With BEEF-vdW, we obtain for ZnInAl3 [Cm] an average DOS within approximately ±0.4 eV of the Fermi level of 0.403 states/eV per atom. Calculations on CuGaSeTe [Cc] with HSE06 yield an E_f of -0.5 eV/atom. With optB88-vdW, we obtain for TaNbRuCu [P2/m] an average DOS within approximately ±0.2 eV of the Fermi level of 0.787 states/eV per atom and a Fermi-surface average of vF of 4.591 10⁵ m/s. With r2SCAN+D4, we obtain for RbAgGaF5 [Pmmm] (on the lattice of RbKGaF5) (remark: without LO-TO splitting) a highest optical phonon frequency at Γ of 518 1/cm. Calculations on MgRuPb2O6 [C2/m] with r2SCAN (remark: doubtful) yield a polycrystalline shear modulus in the Voigt-Reuss-Hill approximation of 59.20 GPa, a Hill-averaged Young's modulus of 155.7 GPa, a Poisson's ratio νH in the Hill approximation of 0.315, a longitudinal wave speed cL in a polycrystal of 5.057 km/s, a S-wave velocity of the polycrystalline material of 2.626 km/s and a Debye temperature from elastic wave velocities of 379.1 K. With r2SCAN, we obtain for LuTaN2O [Pmc21] a harmonic average of the effective mass of holes over crystal directions of 0.673 m0. With PBEsol0, we obtain for rock-salt CaO [Fm-3m] (+2% biaxial strain in the (110) plane, other dimensions held) (remark: without LO-TO splitting) a highest optical phonon frequency at Γ of 273 1/cm. When unstrained CaO (Fm-3m) is measured, the highest zone-centre phonon is 311 cm⁻¹. Calculations on Sn3GeSe4 [Cm] with r2SCAN (remark: without LO-TO splitting) yield a highest optical phonon frequency at Γ of 232 1/cm.